BaPdO2 in P4/mmm; AM05 (remark: doubtful); density of states within about 0.4 eV of the Fermi level: 0.552 states/eV per atom
W2O3Te3 in Cmmm, #65; PBE; density of states within about 0.2 eV of the Fermi level: 0.438 states/eV per atom
CsCl-type SiRu, under biaxial strain of +1.6% in the (001) plane, other dimensions fixed; PET-OMat-S (machine-learned potential); energy relative to the unstrained cell: 11.94 meV/atom; mean in-plane stress, positive in tension: 9.132 GPa
NiO in R-3m, #166, -1.2% strain applied along the [0001] axis; revPBE; net magnetic moment: 0.00 μB/atom
ordered Hf0.25Zr0.75S2 in C222, #21; r2SCAN (remark: doubtful); hole mass (harmonic mean over directions): 0.757 m_e
SrTiO3 in P4mm, #99; PBEsol; volume: 11.8 Å³/atom; vs experiment: SrTiO3 (Pm-3m): volume 11.85 Å³/atom (diffraction)
ZrSiC2 in P6_3mc, #186; PBE; calculated smallest direct gap: 0.909 eV
BaCrO3 in Pm-3m, #221, lattice parameters set to BaMoO3 values; MS2; calculated band gap: 0.00 eV
ordered Ga0.75Al0.25As in Cm, #8, under biaxial strain of -1% in the (001) plane; GFN1-xTB (tight binding); energy relative to the unstrained cell: 1.395 meV/atom; mean in-plane stress, positive in tension: -0.992 GPa
Ru in Fm-3m; PBE; density of states within about 0.4 eV of the Fermi level: 1.116 states/eV per atom
AlPb2NbO6 in Pmm2, #25, lattice parameters set to ScPb2NbO6 values; LDA; calculated smallest direct gap: 2.170 eV
ordered OsGe0.25Si0.75 in R3, #146, under biaxial strain of +3% in the (11-20) plane; PBEsol; volume: 14.2 Å³/atom